DFT results

At the PET-OMAD-S+D3(BJ) (machine-learned potential) level, Cu2InAlO4 (space group P-3m1) shows an average volume per atom of 11.5 Å³/atom.
At the DFT (PBEsol) level, LiCaCrF$_{6}$ (space group #163) (under +4.5% shear between [1-100] and [0001]) (remark: doubtful) shows a conduction-band effective mass of 6.48 mₑ.
At the DFT (PBE) level, Ni2SeTe (space group P-6m2) shows a D$_{calc}$ of 7.879 g/cc, an average nearest-neighbor distance of 2.569 Å, a cell parameter a of 3.880 Å, a lattice parameter c of 5.236 Å and an average of the 8 shortest interatomic distances from the Ni site of 2.601 Å.
According to EAM (force field), Co2AgCu2 (space group R-3m) has a bulk modulus of 129 GPa.
At the DFT (PBE) level, Sr$_{3}$Co$_{4}$Ga$_{4}$ (space group #217) shows a cell parameter a of 7.566 Å.
At the r2SCAN meta-GGA level, WGeO$_{4}$ (space group #13) shows a shortest W nearest-neighbor distance of 1.755 Å.
As measured, KBH4 (P42/nmc) has a volume of 12.01 Å³/atom (diffraction). At the r2SCAN meta-GGA level, alpha-potassium borohydride (space group #216) shows an average volume per atom of 12.1 Å³/atom.
According to DFT (PBE), YSc$_{2}$InN$_{4}$ (space group #119) (ε$_{biax}$ = +1.2% in the (110) plane) has a cell parameter a of 4.692 Å, a lattice parameter c of 9.449 Å, a D$_{calc}$ of 5.582 g/cc, an average nearest-neighbor distance of 2.283 Å, a d$_{min}$(Sc–first shell) of 2.241 Å and a maximum first-shell bond length around scandium of 2.349 Å.
Experiment gives unstrained AlN (P63mc) a volume of 10.43 Å³/atom (diffraction). At the PET-OMat-S (machine-learned potential) level, wurtzite aluminum nitride ([0001] axis strained uniaxially by -1%) shows an average volume per atom of 10.6 Å³/atom.
At the DFT (PBE) level, fluorite-type barium chloride shows a G$_{H}$ of 11.64 GPa, an E$_{VRH}$ of 30.81 GPa, an elastic constant C$_{11}$ of 50.75 GPa, an elastic constant C$_{12}$ of 18.29 GPa and an elastic constant C$_{44}$ of 9.30 GPa.
At the PET-OMat-S (machine-learned potential) level, LaGa2 (space group P6/mmm) (-0.75% biaxial strain in the (0001) plane) shows a strain energy of 1.139 meV atom⁻¹ and a mean biaxial stress (tension positive) of -1.017 GPa.
According to DFT (PBE), an isolated sheet of HfSeTe (in-plane strain: +2.4%, biaxial) has an ionization potential (IP) of 4.91 eV.
At the DFT (PBE) level, CaAl2 (space group I4/mmm) shows a D(E) averaged from about 0.2 eV below to about 0.2 eV above E$_{F}$ of 0.456 states/eV per atom.
At the PET-OMAD-S (machine-learned potential) level, Sc$_{2}$YN$_{3}$ (space group #12) shows a lowest zone-centre optic mode frequency (negative when imaginary) of 145.0 cm-1.
At the DFT (PBEsol) level, Hf2Ti2CN3 (space group R3m) shows an average volume per atom of 10.6 Å³/atom.
Measurements on unstrained Fe0.5Ni0.5 (alloy, Fm-3m) find an ordered moment of 2.6 μB (for Fe, neutron diffraction and magnetometry). At the DFT (PBEsol) level, L10 FeNi (space group #123) (ε$_{biax}$ = -1% in the (001) plane) shows a D(E) averaged from about 0.2 eV below to about 0.2 eV above E$_{F}$ of 0.629 states/eV per atom, a mean Fermi velocity ⟨v$_{F}$⟩ of 4.604 10⁵ m/s, a spin polarization near the Fermi level of -26.74 %, a largest local magnetic moment (spin contribution) of 2.510 Bohr magnetons and a mean biaxial stress (tension positive) of -2.707 GPa.
At the DFT (PBE) level, ordered W$_{0.5}$Mo$_{0.5}$N (space group #156) (ε$_{biax}$ = +0.75% in the (0001) plane) shows a strain perpendicular to the (0001) plane of -0.463 %.
According to DFT (PBEsol), niobium-germanium (space group #221) has an E$_{form}$ of -0.24 eV per atom.
According to PW91, BaPI (space group #9) (ε$_{biax}$ = +1.6% in the (010) plane) (remark: doubtful: the gap is so narrow that the bands may be crossed or inverted) has a calculated E$_{g}$ (direct) of 0.158 eV.
Measurements on NiSi2 (Fm-3m) at ambient pressure find a volume of 13.17 Å³/atom (diffraction). According to DFT (PBE), nickel disilicide (space group #225) (at p = 4 GPa) has an average volume per atom of 13.2 Å³/atom.
According to rVV10, AgNi$_{3}$Al$_{4}$ (space group #123) has an average volume per atom of 13.3 Å³/atom.
According to DFT (PBEsol), Hf$_{2}$TiCN$_{2}$ (space group #107) (ε$_{biax}$ = -1% in the (001) plane) has a strain perpendicular to the (001) plane of 0.396 %.
In the lab, Te (P3121) shows a highest zone-centre phonon of 142 cm⁻¹ (crystalline tellurium, Raman scattering). At the PBE+D3(BJ) level, trigonal tellurium (remark: without LO-TO splitting) shows a highest optical phonon frequency at Γ of 128 cm-1.
According to r2SCAN meta-GGA, ordered Sc$_{0.5}$Al$_{0.5}$N (space group #8) ([001] axis strained uniaxially by -3%) has a cell parameter a of 5.906 Å, a b lattice parameter of 10.18 Å, a lattice parameter c of 4.780 Å, a D$_{calc}$ of 3.465 g/cc, an average nearest-neighbor distance of 1.935 Å and a d$_{min}$(Sc–first shell) of 2.056 Å.